First-principles data

Calculations on the (010) surface of Hg2Zn3Se4Te in R3m (8.4 Å film) with rev-vdW-DF2 yield a calculated energy gap of 0.98 eV. Calculations on a (010)-oriented Ca₃Zn₄ surface in Immm, orthorhombic (slab thickness = 11.1 Å) with hybrid DFT (HSE06) (remark: doubtful: it includes the strain energy of another functional's geometry) yield a γ_surf of 0.78 J/m2. Calculations on a neutral missing gallium atom (site 1 of 3) in Sr₂Au₃Ga₄Bi in P4̄m2, tetragonal (simulation box of 30 atoms) with hybrid DFT (HSE06) yield a density of states within about 0.4 eV of the Fermi energy of 0.377 states/eV per atom. With DFT-PBEsol, we obtain for the (001) surface of YAlO3 in Pnma (10.3 Å film) an ionization potential (IP) of 6.07 eV. With DFT (r2SCAN), we obtain for Sb substituting for Te (site 3 of 4) in Mg3Cd3S2Te4 in P1 (1 in 12) a calculated largest gap near E_F of 1.338 eV and a calculated highest occupied to lowest unoccupied eigenvalue gap of 0.000 eV. With hybrid DFT (HSE06), we obtain for a (110)-oriented RbIn₄I₅ surface in I4/m, tetragonal (slab thickness = 7.7 Å) an ionization potential (IP) of 5.60 eV. Calculations on a neutral gold-on-tin antisite defect (next to 4 Au and 8 Pd) in Pd₇Au₆Sn₃ in P4/mmm, tetragonal (relative to the pure elements, supercell of 32 atoms) with DFT-PBEsol yield an E_form of 0.89 eV. Calculations on a neutral missing indium atom in ScCo₂In in P4/mmm, tetragonal (simulation box of 32 atoms) with hybrid DFT (HSE06) yield a density of states within about 0.4 eV of the Fermi energy of 0.357 states/eV per atom. With hybrid DFT (HSE06), we obtain for a (100)-oriented In₂AsSb surface in P4/nmm, tetragonal (slab thickness = 11.3 Å) a calculated energy gap of 0.00 eV. In experiments on InAs0.50Sb0.50 (alloy, zinc blende, F-43m), the band gap is 0.11 eV (film, 5 K, magneto-infrared transmission). Calculations on a neutral arsenic-on-phosphorus antisite defect (site 1 of 2) in Al₃BP₂As₂ in R3m, rhombohedral (simulation box of 32 atoms) with DD-r2SCANH yield a calculated largest gap near E_F of 1.567 eV and a calculated highest occupied to lowest unoccupied eigenvalue gap of 1.567 eV. With DFT (r2SCAN), we obtain for a (100)-oriented ZnVO₃ surface in Pnma, orthorhombic (slab thickness = 7.7 Å) a γ_surf of 0.95 J/m2. Calculations on Hf₅TiN₆ in P2/m, monoclinic with DFT (r2SCAN) yield a unit-cell parameter a of 5.497 Å, a cell length b of 3.179 Å and a cell length c of 7.754 Å. With DFT-PBEsol, we obtain for a (112̄0)-oriented ZrPd₂O₆ surface in P3̄1m, trigonal (slab thickness = 5.1 Å) a calculated energy gap of 0.37 eV. With DFT (r2SCAN), we obtain for the (11-20) surface of HfTa2NbC4 in R3m (7.9 Å film) a mean NN distance of 2.144 Å, a slab thickness between the outermost nuclei of 6.340 Å and a shortest interatomic distance of 2.071 Å. With r2SCAN+D3(BJ), we obtain for SbAgSe₂ in R3̄m, rhombohedral a density of states within about 0.4 eV of the Fermi energy of 0.117 states/eV per atom. With DFT (LDA), we obtain for a (110)-oriented Rb₂IrO₂F₄ surface in C2/m, monoclinic (slab thickness = 5.2 Å) a WF of 3.89 eV.